Simulation summary

Within LDA, In₂Al₂P₃As (No. 160) (+3% biaxial strain in the (0001) plane) is found to have a volume of 24 Å³/atom.
When unstrained Si (Fd-3m) is measured, the volume is 20.02 Å³/atom (298 K, diffraction). open-framework Si (Si24) (Cmcm) (+0.5% biaxial strain in the (010) plane) was studied in HSE06, where its volume equals 22 Å³/atom.
NaOsF₆ (sodium osmium fluoride) (No. 148) was studied in r2SCAN, where its volume equals 13 Å³/atom.
the Sc-Ag compound ScAg₅ (No. 189) was studied in PET-OMAD-S (machine-learned potential), where its volume equals 17 Å³/atom.
Na₄BaAs₂ (sodium barium arsenide) (No. 166) was studied in PBEsol, where its volume equals 27 Å³/atom.
the Mg-Au-Cu compound Mg₄AuCu (No. 97) was studied in r2SCAN+SOC, where its volume equals 19 Å³/atom.
Within BEEF-vdW, Si₂CSn (No. 42) (+1.5% biaxial strain in the (010) plane) is found to have a volume of 20 Å³/atom.
Within OFR2, the La-Zn-Ga compound LaZn₂Ga₃ (No. 191) is found to have a volume of 18 Å³/atom.